Calculated properties

Compound, Symmetry, Theory, Remark, ΔEf [eV/atom], expt.
SiS2, I4/mcm, DFT-LDA, -, 0.0, "SiS2 (Ibam): formation enthalpy = -250 kJ/mol (298 K, thermochemical tables)"
TiCoPtGa, I-4m2, hybrid DFT (HSE06), -, -0.7, -
Ti3PbB, Pm-3m, DFT (PBEsol), -, -0.4, -
MgZr4Cu, P4/mmm, DFT (PBEsol), -, -0.1, -
Hf2TiN3, Immm, SG4, -, -1.9, -
YNi2Ga4, I4/mmm, r2SCAN+rVV10, -, -0.4, -
SrV2PdO8, P-3, hybrid DFT (HSE06), -, -2.1, -
TiW2Nb3C3, R3, r2SCAN+SOC, -, -0.5, -
Fe2P, I4/mcm, r2SCAN+rVV10, -, -0.1, Fe2P (P-62m): formation enthalpy = -39 kcal/mol (298 K)
Mo6AgNi, Pm-3, DFT (r2SCAN), -, 0.3, -
In2Al3AsBi4, R3m, MACE-MPA-0 (machine-learned potential), -, 0.0, -
BaGa2Se4, Cccm, r2SCAN+D4, doubtful: it includes the strain energy of another functional's geometry, -1.3, -